Within LDA, Mg₂TiVIr₂Zn₂ [Pmn2₁, No. 31] (2/2 superlattice) is found to have a density of states within about 0.4 eV of the Fermi energy of 0.602 states/eV per atom, an isotropic shear modulus μ (Hill approximation) of 51.31 GPa, a VRH-averaged elastic modulus E of 139.7 GPa, a νH of 0.361, a longitudinal wave velocity of the polycrystalline aggregate of 4.911 km s⁻¹ and a transverse sound velocity vt of the polycrystalline aggregate of 2.290 km s⁻¹. Hf₂ZnN [Cmcm, No. 63] was studied in LDA, where its density of states within about 0.4 eV of the Fermi energy equals 0.406 states/eV per atom. Within LDA, inverse Heusler Fe₂CoGa is found to have a density of states within about 0.4 eV of the Fermi energy of 0.855 states/eV per atom, an electron spin polarization in an energy window around EF of -9.51 % and a max. atomic spin moment ms of 2.490 μ_B. Within rev-vdW-DF2, CdTiAl₂ [P4/mmm, No. 123] is found to have a density of states within about 0.4 eV of the Fermi energy of 0.395 states/eV per atom. Ge₂AsP [Aem2, No. 39] (4/4 superlattice) was studied in LDA, where its density of states within about 0.4 eV of the Fermi energy equals 0.264 states/eV per atom. TaNbV₂Cr₂ [P4̄m2, No. 115] (2/2 superlattice) was studied in GGA-PBEsol, where its density of states within about 0.4 eV of the Fermi energy equals 0.635 states/eV per atom. Sr2Ni2Cu2SiGe [P3m1] (2 + 2 superlattice) was studied in GGA-PBEsol (remark: doubtful: differences from other cells or methods may come from unequal k-meshes, smearings or other settings), where its density of states within about 0.4 eV of the Fermi energy equals 0.490 states/eV per atom. Within r²SCAN, Ba₂La₄FeCo [R3m, No. 160] (1/1 superlattice) is found to have a density of states within about 0.4 eV of the Fermi energy of 1.103 states/eV per atom. Within r²SCAN, Fe4InGa [P-3m1] (2 + 2 superlattice) is found to have a density of states within about 0.4 eV of the Fermi energy of 0.348 states/eV per atom, an electron spin polarization in an energy window around EF of -3.56 %, a max. atomic spin moment ms of 2.717 μ_B and an orbital contribution to the magnetic moment of the most magnetic element of 0.049 μ_B. When Mo2C (Pbcn) is measured, the shear modulus is 139 GPa (ultrasonic pulse-echo). When Mo2C (phase not stated) is measured, the Young's modulus is 533 GPa (ceramic, 298 K). Within r²SCAN, Mo2C [P-3m1] is found to have a density of states within about 0.4 eV of the Fermi energy of 0.506 states/eV per atom, an isotropic shear modulus μ (Hill approximation) of 151.3 GPa, a VRH-averaged elastic modulus E of 385.3 GPa, an elastic stiffness c11 of 498.0 GPa, an elastic stiffness c12 of 138.4 GPa and an elastic stiffness c13 of 196.4 GPa. Within WC, CaNiSnGe₂ [I4mm, No. 107] is found to have a density of states within about 0.4 eV of the Fermi energy of 0.357 states/eV per atom. Within r²SCAN, Ni4AlGaSi2Ge4 [P1] (1 + 1 superlattice) is found to have a density of states within about 0.4 eV of the Fermi energy of 0.230 states/eV per atom. Within r²SCAN, AlCo2 [Fd-3m] is found to have a density of states within about 0.4 eV of the Fermi energy of 0.875 states/eV per atom, an electron spin polarization in an energy window around EF of -48.54 % and a max. atomic spin moment ms of 1.759 μ_B. Within GGA-PBEsol, Fe₃CoPdPt [P2/m, No. 10] (2/2 superlattice) is found to have a density of states within about 0.4 eV of the Fermi energy of 0.730 states/eV per atom, an electron spin polarization in an energy window around EF of -38.68 % and a max. atomic spin moment ms of 2.842 μ_B. LaCePt₈ [P4/mmm, No. 123] (1/1 superlattice) was studied in GGA-PBEsol, where its density of states within about 0.4 eV of the Fermi energy equals 1.327 states/eV per atom, its isotropic shear modulus μ (Hill approximation) equals 28.61 GPa, its VRH-averaged elastic modulus E equals 81.52 GPa, its νH equals 0.424, its longitudinal wave velocity of the polycrystalline aggregate equals 3.616 km s⁻¹ and its transverse sound velocity vt of the polycrystalline aggregate equals 1.310 km s⁻¹. Within OFR2, NiAs-type AlAs is found to have a density of states within about 0.4 eV of the Fermi energy of 0.225 states/eV per atom.